Calculated properties

When Na2FeO3 (C2/m, #12) is calculated with r2SCAN+U, the calculated bandgap energy is 1.07 eV.

We ran r2SCAN+U+rVV10 on FeBrCl (Pmn21, #31) and found that its calculated bandgap energy is 2.92 eV.

When CsSnI3 (P63) is calculated with HSE06, the calculated bandgap energy is 3.43 eV.

We ran HSEsol on Cs2SbIBr6 (Fm-3m, #225) and found that its calculated bandgap energy is 0.26 eV.

When GdFeNi4Si3 (P4/mmm) is calculated with r2SCAN, the calculated bandgap energy is 0.00 eV.

When wurtz-stannite Li2CdSnS4 is calculated with an optimally tuned hybrid with spin-orbit coupling, the calculated bandgap energy is 3.98 eV. In experiments on Li2CdSnS4 (Pmn21), the band gap is 3.26 eV (orthorhombic).

When RbLi4F5 (P4/nmm, #129) is calculated with r2SCAN0, the calculated bandgap energy is 11.24 eV.

When Ir4Cu2B3 (Amm2) is calculated with PBE, the calculated bandgap energy is 0.00 eV.

We ran HSE06 on HfTi2N3Cl3 (Aea2) and found that its calculated bandgap energy is 1.96 eV.

We ran HSE06 on MgSc2S4 thiospinel and found that its calculated bandgap energy is 2.63 eV. In experiments on it, the band gap is 3.0 eV (powder, 300 K, optical).

We ran r2SCAN+rVV10 on Cr2CF2 (P-3m1, #164) and found that its calculated bandgap energy is 1.94 eV.

We ran DD-r2SCANH with spin-orbit coupling on Lu4B2O9 (P21/m) and found that its calculated bandgap energy is 7.30 eV.